- weberite-type calcium pyroantimonate, Co-on-Sb substitution ($\mathrm{Co_{Sb}}$), Wyckoff position 4d (0.25, 0.25, 0.75), growth conditions most favorable for the defect: r2SCAN with HSE06 band edges (remark: further charges may be stable) ΔE$_{f}$(q = +3) with the Fermi energy at the VBM 1.30 eV, ΔE$_{f}$(q = +2) with the Fermi energy at the VBM 1.33 eV, ΔE$_{f}$(q = +1) with the Fermi energy at the VBM 1.14 eV, ΔE$_{f}$(q = 0) with the Fermi energy at the VBM 2.00 eV, ΔE$_{f}$(q = -1) with the Fermi energy at the VBM 3.27 eV, ΔE$_{f}$(q = -2) with the Fermi energy at the VBM 5.72 eV
- BaIrTeO$_{6}$ (space group P312, no. 149): r²SCAN square root of the c-axis mean-square displacement (MSD) of O at 298 K 0.101 Å, rms thermal displacement of O atoms normal to the c axis at 298 K 0.094 Å
- In$_{2}$Sn$_{3}$S$_{7}$ (space group P2$_{1}$/m, no. 11), holes: r2SCAN+SOC (remark: The undoped crystal's own electrons and holes change the coefficient by 10 μV/K or more up to 10¹⁸ per cm³ at 600 K and up to 10¹⁹ at 900 K, and the second set's often at heavier doping and lower temperature too. Those values hang on the gap, and on giving electrons and holes the same relaxation time. r2SCAN usually makes a gap too narrow. HSE06 gives these bands a gap of 1.02 eV) Seebeck coefficient at 600 K and a carrier concentration of 1e+21 cm⁻³ 63 μV K⁻¹
- dichromium carbide (space group Pnma, no. 62): r2SCAN+SOC magnetocrystalline anisotropy energy per unit volume 0.13 MJ/m³, magnetocrystalline anisotropy energy 0.011 meV per magnetic atom
- Ag$_{2}$HgGeTe$_{4}$ (space group I-4, no. 82): GW (G0W0 from HSE06) computed E$_{g}$^dir 0.76 eV
- Y$_{8}$C$_{5}$ (space group C2/m, no. 12): r²SCAN DOS at E$_{F}$ 0.13 per eV per atom
- RbDyO$_{2}$ (space group R-3m, no. 166), Mn-on-Dy substitution ($\mathrm{Mn_{Dy}}$), growth conditions most conducive to defect formation: r2SCAN with HSE06 band edges ΔE$_{f}$(q = +2) with the Fermi energy at the VBM -1.30 eV, ΔE$_{f}$(q = +1) with the Fermi energy at the VBM -0.89 eV, ΔE$_{f}$(q = 0) with the Fermi energy at the VBM 1.42 eV
- hafnium germanate (space group I4$_{1}$/a, no. 88), Nb-on-Hf substitution ($\mathrm{Nb_{Hf}}$), growth conditions most conducive to defect formation: r2SCAN with HSE06 band edges formation energy with the Fermi level at midgap 0.27 eV
- MnAsS (space group Pmn2$_{1}$, no. 31): r²SCAN θ$_{CW}$ 374 K
- Y3Fe6Co2Ni (space group R-3m): r2SCAN+SOC magnetocrystalline anisotropy energy per unit volume 0.50 MJ/m³, magnetocrystalline anisotropy energy 0.065 meV per magnetic atom, anisotropy field 1.1 T, magnetic hardness parameter 0.72, upper bound on (BH)_max 241 kJ/m³
- Rb$_{2}$CuPuBr$_{6}$ (space group C2/m, no. 12): r2SCAN+rVV10 shifted to the HSE06 gap refractive index at 589 nm nearly parallel to a* 1.80, index of refraction for b-polarized light (589 nm) 1.81, refractive index n for 589 nm light polarised at 9° to the c axis 1.88
- AgAuSn$_{2}$ (space group P2$_{1}$/m, no. 11): r²SCAN electric field gradient asymmetry η at the silver nucleus 0.24, Au-site V$_{zz}$ 5.52 ×10²¹ V/m², electric field gradient asymmetry η at the gold nucleus 0.53, absolute value of eQV_zz/h at the gold nucleus 73.1 MHz, position of the highest-frequency peak in the gold NQR spectrum 38.2 MHz
- GeBi2Te4 on phosphorene: HSE06 with a spin-orbit shift computed band gap of phosphorene 1.554 eV, computed band gap of GeBi$_{2}$Te$_{4}$ 0.532 eV
- bcc rubidium: vdW-DF-cx elastic stiffness constant C$_{33}$ 3.0 GPa, elastic stiffness constant C$_{44}$ 2.1 GPa, elastic stiffness constant C$_{66}$ 2.1 GPa; vs lab value: C44 = 1.64 GPa (single crystal, 298 K)
- CaV$_{2}$O$_{4}$ (space group P2$_{1}$/c, no. 14): r²SCAN Néel temperature 94 K, magnetic ordering temperature in the mean-field approximation 237 K, θ$_{CW}$ -33 K, energy span of the magnon dispersion 89 meV, speed of the fastest magnons 13 km/s, smallest spin wave velocity 3.6 km/s; vs lab value: CaV2O4 (Pnma): Néel temperature = 66 K (single crystal, as-grown, Ca-deficient (Ca content 0.99), at 1 T, magnetic susceptibility), Curie-Weiss temperature = -418 K (from the magnetic susceptibility, on a single crystal)
- Sc2Ir6C (space group Fm-3m), 193Ir Mössbauer spectrum: r²SCAN electric quadrupole splitting at the iridium nucleus -0.55 mm/s, Ir-site V$_{zz}$ -3.57 ×10²¹ V/m², electric field gradient asymmetry η at the iridium nucleus 0.00
- CaPd$_{3}$Au (space group Imma, no. 74), 197Au Mössbauer spectrum: r²SCAN electric quadrupole splitting at the gold nucleus -2.97 mm/s, Au-site V$_{zz}$ -27.7 ×10²¹ V/m², electric field gradient asymmetry η at the gold nucleus 0.24
- ordered Ba$_{0.75}$Sr$_{0.25}$MgF$_{4}$ (space group Cm, no. 8), holes: HSE06+SOC (remark: The holes are so heavy that they may hop rather than move in bands, which the calculation assumes) maximum power factor divided by relaxation time at 600 K 5.6 ×10¹⁰ W/(m K² s), maximum power factor divided by relaxation time at 900 K 6.2 ×10¹⁰ W/(m K² s)
- NdPdZn (space group P-62m, no. 189): r²SCAN lowest plasmon excitation energy 12.24 eV
- Co$_{2}$Si contact to InGaAs$_{2}$(001): r²SCAN interface energy E$_{int}$ 1.49 J/m^2
- Nb$_{4}$MnSi (space group P4/mcc, no. 124): r2SCAN+SOC μ$_{orb}$ of Mn (spins ∥ c) 0.003 Bohr magnetons, μ$_{orb}$ of Mn (spins ∥ a) -0.006 Bohr magnetons
- wolframite-type gallium tantalate (space group P2/c, no. 13): r²SCAN electron polaron effective mass 1.7 m_e
- MnGa$_{2}$SeS$_{3}$ (space group P1, no. 1): r²SCAN phonon free energy at 298 K -9 meV atom⁻¹
- a-Al$_{0.8}$Er$_{0.2}$O$_{1.5}$ in contact with 4H-SiC: r²SCAN (remark: a learned potential made the glass) insulator density 4.313 g/cm^3, relative permittivity of the insulating film at optical frequencies 2.882
- CrPtB (space group Cmcm, no. 63): r2SCAN+SOC Cr orbital moment for magnetization along the b axis 0.013 Bohr magnetons, Pt orbital moment for magnetization along the b axis 0.010 Bohr magnetons, μ$_{orb}$ of Cr (spins ∥ a) 0.032 Bohr magnetons, μ$_{orb}$ of Pt (spins ∥ a) 0.033 Bohr magnetons
- AuIn$_{5}$Te$_{8}$ (space group C2, no. 5): r2SCAN+rVV10 and r2SCAN polaron-renormalized hole effective mass 0.30 m_e
- Sr$_{6}$Co(CN$_{2}$)$_{2}$N$_{3}$ (space group P2$_{1}$2$_{1}$2, no. 18), temperature: 300 K: r²SCAN lattice part of the thermal conductivity along c 2.3 W/(m·K)
- LiBiSn$_{2}$Se$_{4}$ (space group P2/m, no. 10): r2SCAN+rVV10 Li-site V$_{zz}$ 0.00 ×10²¹ V/m², Bi-site V$_{zz}$ -11.9 ×10²¹ V/m², electric field gradient asymmetry η at the bismuth nucleus 0.02, absolute value of eQV_zz/h at the bismuth nucleus 122 MHz, position of the highest-frequency peak in the bismuth NQR spectrum 20.3 MHz
- Cs$_{2}$K$_{3}$AuP$_{2}$ (space group P6$_{3}$/mmc, no. 194): r2SCAN+rVV10 absolute value of eQV_zz/h at the gold nucleus 822 MHz, position of the highest-frequency peak in the gold NQR spectrum 411 MHz
- La$_{2}$Ni$_{3}$IrGe$_{4}$ (space group P-4m2, no. 115): r2SCAN+SOC magnetocrystalline anisotropy energy per unit volume -0.45 MJ/m³, magnetocrystalline anisotropy energy -0.49 meV per magnetic atom
- Ti(SO3)2 (space group P21/c), at 300 K: r2SCAN+U ω at 50% κ$_{ph}$ accumulation 84 cm^-1, ω at 90% κ$_{ph}$ accumulation 347 cm^-1
- Ba3Ti20O40 (space group C2/m): r2SCAN+U shifted to the HSE06 gap direct absorption coefficient at 589 nm 8.8 per μm